We ran r2SCAN on hexagonal SrAgAl in P-6m2, #187 and found that its volume is 27 A^3/atom.
We ran r2SCAN on hexagonal Sc2Sn in P-62m, #189 and found that its ΔHf is -0.6 eV/atom.
When FeCoAs2 in P21/m is calculated with r2SCAN, the spin-spiral energy gain over the lowest collinear state is 0.0 meV per magnetic atom, the turn angle per unit length of the magnetic spiral is 0 ° per nm and the departure from collinearity between the closest mutually rotated neighbouring moments in the spiral is 0.00 °.
We ran r2SCAN on monoclinic AgPtAuO2 in P2/m, #10 and found that its volume is 14 A^3/atom.
When tetragonal Ti2VO6 in P4_2/mnm, #136 is calculated with HSE06, the ΔHf is -3.0 eV/atom.
We ran r2SCAN on cubic Li3AlN2 in Ia-3, #206 and found that its ΔHf is -1.0 eV/atom. Measurements on Li3AlN2 (Ia-3) find a formation enthalpy of -567.8 kJ/mol (high-temperature oxide melt drop solution calorimetry).
When rhombohedral HfPt2In3 in R3m, #160 is calculated with r2SCAN, the ΔHf is -0.7 eV/atom.
When triclinic Fe7RuO12 in P1, #1 is calculated with r²SCAN with spin-orbit coupling in second variation (remark: hardly tested for such a crystal), the orbital magnetic moment of the most magnetic atom (r2SCAN) is 0.018 Bohr magnetons.
When LiRuO3 in R3c is calculated with r2SCAN, the ΔHf is -1.4 eV/atom.
When orthorhombic Sc2MoN4 in Cmcm, #63 is calculated with r2SCAN, the volume is 12 A^3/atom.
We ran r2SCAN on tetragonal Pd8Si in I4/mmm, #139 and found that its ΔHf is -0.2 eV/atom.
When infinite-layer SrFeO2 is calculated with PBEsol+DMFT at 600 K, the fractional character of one magnetic ion type at the poorer band-gap edge from DMFT is 71 %.